Ba5P9 (Fdd2): theory against experiment

### Volume
| source | value | notes |
|---|---|---|
| r2SCAN+rVV10 | 27.25 Å³/atom | calculated |
| expt. | 27.18 Å³/atom | diffraction |